Computed values

| Crystal | Symmetry | Case | lab value | Method | Result |
|---|---|---|---|---|---|
| RbAlBiH | R3m | - | - | DFT-PBEsol | stiffness matrix element C33 38.13 GPa; stiffness matrix element C44 11.70 GPa; polycrystalline Poisson's ratio ν (Hill average) 0.247; vL (polycrystal) 3.043 km/s; vt (polycrystal) 1.763 km/s; Debye temperature from elastic constants 191.1 K |
| ordered PbZr₀.₅Ti₀.₅O₃ | P4/mmm | - | PbZr0.5Ti0.5O3 (alloy, P4mm): refractive index = 2.54 (film, ellipsometry at 633 nm) | G0W0+BSE | reflectance R at λ = 589 nm 20.30 %; n at 589 nm 2.640 |
| Al₇P₅Sb₂ | R3m | - | - | DFT-r2SCAN | ΔEf -0.53 eV/atom |
| CaZnV₂O₇ | C2 | - | - | DFT-HSE06 | ΔEf -2.48 eV/atom |
| LaPtSi₂ | Cmcm | - | - | DFT-PBEsol | atomic volume 19.2 Å³ per atom |
| ordered Cd₀.₂₅Hg₀.₇₅S | R3m | - | - | PET-OMAD-S+D3(BJ) (machine-learned potential) | ΔEf -0.34 eV/atom |
| TaMoRuCo₄Rh | Amm2 | +3% [100] uniaxial strain | - | DFT-PBEsol | average DOS within approximately ±0.2 eV of the Fermi level 0.829 states/eV per atom; strain energy Es 15.13 meV/atom; uniaxial stress σ (positive in tension) 12.98 GPa |
| MoNi₇ | P6̄m2 | - | - | PBEsol+SOC | average DOS within approximately ±0.2 eV of the Fermi level 1.173 states/eV per atom |